First-principles data

Task: estimate the HSE06+D3 result for rhombohedral Cd₄TeS₃ in R3m.
Answer: volume 26.5 Å³/atom

Task: estimate the r2SCAN result for ScWTc2 in Fm-3m (remark: the magnetic order is undecided).
Answer: net magnetic moment 0.07 μB/atom

Task: estimate the r2SCAN result for L11 NiCu.
Answer: formation energy 0.04 eV/atom

Q: What does r2SCAN give for tetragonal CaMn₂Ge₂ in I4/mmm?
A: The energy of the cheapest swap of two unlike atoms is 2.60 eV.

Task: estimate the HSE06 result for orthorhombic Cu₂GeTe₂Se in Cmc2₁.
Answer: calculated least direct gap 0.59 eV

Q: What does r2SCAN give for Ir3Ge7 in Im-3m?
A: The bulk modulus is 163 GPa.

Task: estimate the r2SCAN result for the monoclinic MnCo₃B₄(012) surface in Pm (slab: large).
Answer: adsorption energy of OH by r2SCAN -0.91 eV

Q: What does r2SCAN+U give for cubic ZnMo₂O₄ in Fd-3m?
A: The shear modulus is 42 GPa and the Young's modulus is 116 GPa.

Experiment gives PrMnSi (Pmmn) an ordered moment of 2.86 μB (for Mn, 2 K, neutron powder diffraction).
Q: What does r2SCAN give for tetragonal PrMnSi in P4/nmm (remark: 4f moments left out)?
A: The largest atomic moment is 3.62 μB, the magnetisation is 0.00 T, the size of the spin polarisation at Fermi level is 0.00 % and the lead of parallel spins over the best other order is -117 meV per magnetic atom.

Q: What does r2SCAN give for orthorhombic ScTi₂N₂ in Immm?
A: The elongation of the equilibrium shape is 1.16, the flatness of the equilibrium shape is 1.011, the share of the equilibrium shape on its main form of face is 62 %, the mean surface energy of the equilibrium shape is 1.72 J/m², the formation energy of a 5 nm particle is -1.506 eV per atom and the sphericity of the equilibrium shape is 0.83.

Task: estimate the r2SCAN result for Fe2GaSi in P4/mmm (remark: the magnetic order is undecided).
Answer: largest atomic moment 0.15 μB, magnetisation 0.07 T, size of the spin polarisation at Fermi level 58 % and lead of parallel spins over the best other order 2 meV per magnetic atom

Task: estimate the r2SCAN result for orthorhombic Pr₃Au₄Si₄ in Immm.
Answer: mean energy of a set of vacancies 1.53 eV